First-principles data

| Compound | Method | Remark | ω_max(Γ) [cm-1] | measured |
|---|---|---|---|---|
| 2H-gallium(III) antimonide | DFT (PBEsol) | without LO-TO splitting | 221 | GaSb (F-43m): highest zone-centre phonon 226 cm⁻¹ (by Raman scattering, on a bulk sample) |